DFT results

## Li2TaNbO6 in R3, -0.75% uniaxial strain along [0001]
DFT-PBEsol results
mean atomic volume: 10.5 Å3/atom

## monoclinic Cl4Hf in P2/c, +2% [100] uniaxial strain
PET-MAD-S 1.6+D3(BJ) (machine-learned potential) results
mean atomic volume: 27.5 Å3/atom
experimental value: unstrained Cl4Hf (P2/c): volume = 27.35 Å³/atom (diffraction)

## cubic NiS in Fm-3m, +1.5% [111] uniaxial strain
PET-OMat-S (machine-learned potential) results
mean atomic volume: 13.2 Å3/atom
experimental value: unstrained NiS (R3m): volume = 14.02 Å³/atom (diffraction)

## rhombohedral CrO3Ti in R32
DFT-PBE results
mean atomic volume: 10.1 Å3/atom

## monoclinic GeO8Si2Sn in C2, +2.4% [010] uniaxial strain
DFT-PBEsol results
mean atomic volume: 15.6 Å3/atom

## 2H-Se2W, biaxially strained by -2% in the (0001) plane
optB88-vdW results
mean atomic volume: 20.7 Å3/atom
experimental value: unstrained Se2W (P63/mmc): volume = 20.15 Å³/atom (diffraction)

## wurtzite CdS in P63mc, +2.4% biaxial strain in the (11-20) plane
Stillinger-Weber (force field) results
mean atomic volume: 25.7 Å3/atom
experimental value: unstrained CdS (P63mc): volume = 25.12 Å³/atom (diffraction)

## wurtzite CdSe in P63mc
DFT-PBEsol results
mean atomic volume: 28.3 Å3/atom
experimental value: volume = 28.05 Å³/atom (diffraction)